Computed values

Measurements on YIn3 (Pm-3m) find a volume of 24.33 Å³/atom (diffraction). AuCu3-type YIn3 in Pm-3m was studied in PBEsol, where its volume equals 23.8 Å³ per atom.
VFe2Al in Fm-3m (-4.5% uniaxial strain along [001]) was studied in r2SCAN, where its volume equals 11.0 Å³ per atom.
Within LDA, RuCuAl₄ in Cmmm, #65 (+1% biaxial strain in the (100) plane) is found to have a volume of 13.8 Å³ per atom.
ZrNbC₂ in P4/mmm, #123 was studied in PBE, where its volume equals 12.0 Å³ per atom.
Within SevenNet-l3i5 (machine-learned potential), RuNbO₄ in Cmmm, #65 is found to have a volume of 11.5 Å³ per atom.
β-tritin tetranitride in P6₃/m, #176 was studied in PBE, where its volume equals 17.0 Å³ per atom.
Within rigid-ion Morse (force field), Mg2Zn3O5 in Imm2 (+1.2% biaxial strain in the (010) plane) is found to have a volume of 12.0 Å³ per atom.
Ge₅Si in I4̄m2, #119 was studied in PBE, where its volume equals 23.4 Å³ per atom.
Al₂PAs in R3m, #160 was studied in r2SCAN, where its volume equals 21.6 Å³ per atom.
Within PBEsol, RhPtAl₂ in P4/mmm, #123 is found to have a volume of 13.8 Å³ per atom.
AgCuCd in Imma, #74 (+0.75% uniaxial strain along [001]) was studied in PBEsol, where its volume equals 16.4 Å³ per atom.
ZrMoN2 in P-3m1 was studied in PBE, where its volume equals 11.1 Å³ per atom.
Hf₃Ti₃N₄O₆ in Cm, #8 (+1.2% biaxial strain in the (001) plane) was studied in PBEsol, where its volume equals 12.7 Å³ per atom.
As measured, HfRh3 (Pm-3m) has a volume of 14.96 Å³/atom (diffraction). Within LAK, HfRh₃ in Pm3̄m, #221 is found to have a volume of 15.7 Å³ per atom.
Within PET-OMAD-S (machine-learned potential), InGa₃N₄ in P3m1, #156 (+0.5% biaxial strain in the (0001) plane) is found to have a volume of 12.5 Å³ per atom.
Within GFN1-xTB (tight binding), SiGe in Pm is found to have a volume of 23.1 Å³ per atom.
CuAu-I-type Ga₂AsSb (+3% biaxial strain in the (001) plane) was studied in PBE+D3(BJ), where its volume equals 26.8 Å³ per atom.
Ti₃Ta₂Al₁₁ in P4mm, #99 (+3.6% uniaxial strain along [100]) was studied in EAM (force field), where its volume equals 17.1 Å³ per atom.
Within AM05, W₂Ge in Ibam, #72 is found to have a volume of 15.0 Å³ per atom.
Nb₆PtPd in P4/mmm, #123 (-0.5% biaxial strain in the (110) plane) was studied in PBE, where its volume equals 17.2 Å³ per atom.
Within PBE, TiPtSi in F-43m is found to have a volume of 17.1 Å³ per atom.
In experiments on Ti (P63/mmc), the volume is 17.66 Å³/atom (diffraction). α-titanium was studied in GFN1-xTB (tight binding), where its volume equals 18.3 Å³ per atom.
When Ru (P63/mmc) is measured, the volume is 13.57 Å³/atom (diffraction). bcc elemental ruthenium was studied in r2SCAN, where its volume equals 14.0 Å³ per atom.
As measured, CuZn (Pm-3m) has a volume of 12.77 Å³/atom (diffraction). Within WC, beta-brass (CuZn) is found to have a volume of 12.4 Å³ per atom.
GaAl₇N₈ in P3m1, #156 (at 1.5 GPa) was studied in PBE, where its volume equals 10.7 Å³ per atom.
Experimentally, PdSi (Pnma) has a volume of 14.51 Å³/atom (diffraction). PdSi (palladium monosilicide) in Fm3̄m, #225 was studied in PBE, where its volume equals 16.2 Å³ per atom.
In experiments on ZnS (P63mc), the volume is 19.76 Å³/atom (10-layer polytype, diffraction). Within PBE, 10H-zinc monosulfide (started as P63mc (form 1)) is found to have a volume of 20.1 Å³ per atom.
WSTe in R3m (+0.5% biaxial strain in the (0001) plane) was studied in PET-OMat-S+D3(BJ) (machine-learned potential), where its volume equals 20.8 Å³ per atom.
AlGa₄As₅ in I4̄, #82 was studied in WC, where its volume equals 23.0 Å³ per atom.
Within GFN1-xTB (tight binding), InGaN₂ in R3̄m, #166 (at 8 GPa) is found to have a volume of 11.9 Å³ per atom.
LuAlO3 in P63/mmc was studied in r2SCAN, where its volume equals 11.3 Å³ per atom.
Cd₃Se₂Te in Imm2, #44 was studied in PBEsol, where its volume equals 30.2 Å³ per atom.